1. SrCuSeF (P4/nmm, tetragonal), +1.5% biaxial strain parallel to (001), zero out-of-plane strain: LDA orientationally averaged effective hole mass (harmonic average) 0.569 m₀
2. BaAu5Zn (I-4m2, tetragonal): r²SCAN ρ 13.69 g/cc, average nearest-neighbor distance ⟨dNN⟩ 2.847 Å, unit cell dimension a 7.303 Å, cell length c 5.400 Å, mean Ba-site bond distance (CN = 12) 3.296 Å
3. YSc3O6 (R-3, rhombohedral): vdW-DF (remark: doubtful: it includes the strain energy of another functional's geometry) ΔHf -3.70 eV per atom
4. quicklime (Pm-3m, cubic), at 6 gigapascals: r2SCAN50 calculated minimum direct energy gap 8.398 eV; vs experimental value: CaO (phase not stated) at ambient pressure: smallest direct gap 6.88 eV (2 K, at X)
5. Sn3PtS7Te (R3m): WC (remark: doubtful) electron effective mass 0.80 m₀
6. NaCa3Ta4N8 (R-3m, rhombohedral), -1.5% [11-20] uniaxial strain: PBEsol V/N 11.7 Å^3/atom
7. cubic STO, +4.5% [001]/[110] shear strain: LDA electron effective mass 0.51 m₀; vs experimental value: SrTiO3 (Pm-3m): electron mass 1.5 mₑ (a cyclotron mass, at a low temperature, by quantum oscillations, on electron-doped single crystals)
8. Ni2PdSn2 (P3m1, trigonal), (0001) biaxial strain, ε = +0.5%: LDA density of states N(E) averaged over approximately EF ± 0.2 eV 0.458 states/eV per atom
9. C2N2S2Se (Pnma), +3.6% biaxial strain in the (001) plane, other dimensions held: rVV10 orientationally averaged effective hole mass (harmonic average) 2.765 m₀, E(ε) − E(0) 4.558 meV atom⁻¹, ⟨σ∥⟩ (tension positive) 0.952 GPa
10. Ga4SSeTe4 (R3m, rhombohedral): PET-OMat-S (machine-learned potential) (remark: doubtful: it includes the strain energy of another functional's geometry) ΔHf -0.21 eV per atom
11. Fe5Pt4Co (P4/mmm, tetragonal): r²SCAN net magnetic moment μ 1.91 μB per atom
12. Ta3Nb2Pt (Cmmm, orthorhombic): r²SCAN ΔHf -0.28 eV per atom
13. Rh3Co (Pm-3m, cubic), +0.75% [110] uniaxial strain: SevenNet-l3i5 (machine-learned potential) V/N 13.4 Å^3/atom
14. Bi3SbS2Te4 (R3m), -3.6% biaxial strain in the (0001) plane, other dimensions held: MACE-MPA-0+D3(BJ) (machine-learned potential) E(ε) − E(0) 25.98 meV atom⁻¹, ⟨σ∥⟩ (tension positive) -4.108 GPa
15. Cr8InGa (P4/m, tetragonal), +4.5% [110]/[001] shear strain: r²SCAN density of states N(E) averaged over approximately EF ± 0.2 eV 0.105 states/eV per atom, highest spin moment of any atom 2.347 μB
16. HfTiAu8Zn6 (Cmmm), +2.4% uniaxial strain along [100]: PBEsol density of states N(E) averaged over approximately EF ± 0.4 eV 0.441 states/eV per atom, E(ε) − E(0) 1.647 meV atom⁻¹, uniaxial stress (tension positive) 1.203 GPa
17. CaRhFeGe2 (I-4m2, tetragonal): PET-OMat-S (machine-learned potential) lowest zone-center optical phonon frequency (negative if imaginary) 126.0 cm⁻¹
18. C10Br22 (P-1, triclinic), (100) biaxial strain, ε = -0.8%: r2SCAN+D3(BJ) V/N 24.8 Å^3/atom
19. Sn2Te3 (R-3m, rhombohedral), +3.6% biaxial strain parallel to (0001), zero out-of-plane strain: rev-vdW-DF2 calculated electronic band gap 0.00 eV
20. HgSbAs (R3m, rhombohedral): rev-vdW-DF2 V/N 28.8 Å^3/atom
21. CsKTeSe (P3m1), -1.2% uniaxial strain along [11-20]: SCAN orientationally averaged effective hole mass (harmonic average) 1.876 m₀
22. La2Ir3CuGa4 (P-4m2, tetragonal), (110) biaxial strain, ε = +1%: r2SCAN+SOC density of states N(E) averaged over approximately EF ± 0.2 eV 0.671 states/eV per atom
23. Nb3Ru3Ge2Si (P31m, trigonal): PBEsol density of states N(E) averaged over approximately EF ± 0.2 eV 0.612 states/eV per atom
24. CaZnSeTe (R3m, rhombohedral): PBEsol lowest zone-center optical phonon frequency (negative if imaginary) 21.69 cm⁻¹